[PBE] CeIr2Si2 (I4/mmm, no. 139): net magnetic moment = 0.1 μB per atom
[r²SCAN] Ni2BeAl (Fm-3m, no. 225): bulk modulus = 182 GPa
[r²SCAN] LaCu3Ga4O12 (C2/m): volume = 12 Å³ per atom
[r2SCAN+rVV10] RbOH·2H2O (P4mm): volume = 9 Å³ per atom
[r2SCAN+D4] alpha-GaO(OH) (Pnma, no. 62): net magnetic moment = 0.0 μB per atom
[rev-vdW-DF2] NaHF2 (P63/mmc, no. 194): formation energy = -2.0 eV per atom [measured: NaHF2 (R-3m): formation enthalpy = -920.5 kJ/mol (298.15 K, evaluated thermochemical table)]
[r2SCAN+U+rVV10] TiBrCl2 (Cmcm, no. 63): volume = 26 Å³ per atom
[rev-vdW-DF2] C4H2S4 (P1, no. 1): volume = 16 Å³ per atom
[r²SCAN] Ba2CuReO6 (Fm-3m, no. 225): formation energy = -2.2 eV per atom
[PBE] BaI2 (I41/amd, no. 141): density = 3.42 g/cm³, energy above competing phases = 40 meV/atom, cohesive energy = 3.29 eV/atom [measured: BaI2 (Pnma): cohesive energy = 3.55 eV per atom (heats of formation); BaI2 (orthorhombic, Pnma): density = 5.15 g/cm³ (298 K)]
[r²SCAN] BaRh2Zn2B (P4/mmm, no. 123): volume = 18 Å³ per atom
[r2SCAN+rVV10] CsCuSe (Cmce, no. 64): formation energy = -0.8 eV per atom
[r²SCAN] Li2BeGeO4 (I-42m, no. 121): density = 3.62 g/cm³, energy above competing phases = 33 meV/atom, cohesive energy = 5.09 eV/atom
[PBE] LaCo3 (R-3m, no. 166): formation energy = -0.1 eV per atom
[r2SCAN+U] Ba4MnO5 (Cmc21, no. 36): largest atomic moment = 3.85 μB, magnetisation = 0.00 T, lead of parallel spins over the best other order = -67 meV per magnetic atom
[r²SCAN] GdPt (I41/amd, no. 141): net magnetic moment = 3.7 μB per atom [measured: GdPt (Pnma): saturation moment per atom = 3.35 μB (polycrystal, 4.2 K, spontaneous magnetization)]
[r²SCAN] TaVSi (P4/nmm, no. 129), (111) slab: surface energy = 2.4 J/m²
[r²SCAN] Mg3MnC (P3m1, no. 156): largest atomic moment = 2.26 μB, magnetisation = 0.00 T, size of the spin polarisation at Fermi level = 0.0 %, lead of parallel spins over the best other order = -11.6 meV per magnetic atom
[r²SCAN] NiScTe (Pnma): shear modulus = 31 GPa, Young's modulus = 85 GPa
[r²SCAN] Sc3Zr15In2 (Pm): shear modulus = 42 GPa, Young's modulus = 109 GPa
[r²SCAN] CuPN2 (P-4m2): density = 5.32 g/cm³, energy above competing phases = 167 meV/atom
[r2SCAN+U] MnTcO3 (R-3): energy above competing phases = -12 meV/atom
[r²SCAN] SrMn2As2 (P-3m1, no. 164): volume = 23 Å³ per atom
[r2SCAN+rVV10] Rb3LiPb2O6 (C2/m): theoretical least direct gap = 2.08 eV